First-principles data

Calculations on a neutral B interstitial in Ti6CN5 [Cmmm] (24-atom cell) with r2SCAN yield an average DOS within approximately ±0.4 eV of the Fermi level of 0.380 states/eV per atom.

With LDA, we obtain for an atomically thin sheet of HfPtS2Te2 [Pm, monoclinic] (1 monolayer) an average DOS within approximately ±0.2 eV of the Fermi level of 0.324 states/eV per atom.

Calculations on Ti6AlInN2 [P4/mmm, tetragonal] with MACE-MPA-0 (machine-learned potential) yield a mixing energy relative to Ti3AlN and Ti3InN in the Pm-3m structure of 1.919 meV/atom.

With PBE, we obtain for the (11-20) facet of Al2NP [P3m1, trigonal] (7.0 Å slab) an IP of 5.33 eV.

Calculations on In2Te5 [I4/m, tetragonal] with PET-MAD-S 1.6 (machine-learned potential) yield an atomic volume of 36.1 Å3/atom. Experimentally, In2Te5 (C2/c) has a volume of 35.19 Å³/atom (diffraction).

With LDA, we obtain for GaAlO3 [R3c, rhombohedral] a theoretical largest gap near E_F of 3.781 eV and a theoretical ε(lowest unoccupied) − ε(highest occupied) of 3.781 eV. Experiment gives GaAlO3 (alloy, R-3c) a band gap of 6.45 eV (film, XPS energy-loss onset).

Calculations on a Se dopant on a Cl site (Se_Cl) in VOCl [Pmmn, orthorhombic] (+1.5% equibiaxial strain parallel to (001), Se doping level 25%) with rVV10 yield a net spin magnetisation per cell of 7 Bohr magnetons.

Calculations on the (11-20) facet of Ga2AuBi3 [P6/mmm, hexagonal] (5.4 Å slab) with PBE (remark: doubtful: it includes the strain energy of another functional's geometry) yield a surface energy γ of 0.21 J/m².

Calculations on AlB2N2P [Imm2, orthorhombic] with PET-MAD-S 1.6 (machine-learned potential) yield a bulk elastic modulus of 123 GPa.

With PBEsol, we obtain for Ir3Ru [Imm2, orthorhombic] a ρ_calc of 20.21 g cm⁻³, an average nearest-neighbour interatomic distance of 2.677 angstrom, a unit-cell parameter a of 2.715 angstrom, a unit-cell parameter b of 8.710 angstrom, a c of 4.709 angstrom and an average distance from Ru to its 12 nearest neighbors of 2.699 angstrom.

Calculations on Ni2PAs [P-6m2, hexagonal] with PBEsol yield a unit-cell parameter a of 3.497 angstrom, a c of 4.913 angstrom, a ρ_calc of 7.127 g cm⁻³, an average nearest-neighbour interatomic distance of 2.352 angstrom and a shortest interatomic distance of 2.341 angstrom.

Calculations on YNbO4 [P21, monoclinic] with LAK (remark: doubtful: it includes the strain energy of another functional's geometry) yield a heat of formation of -3.44 eV per atom.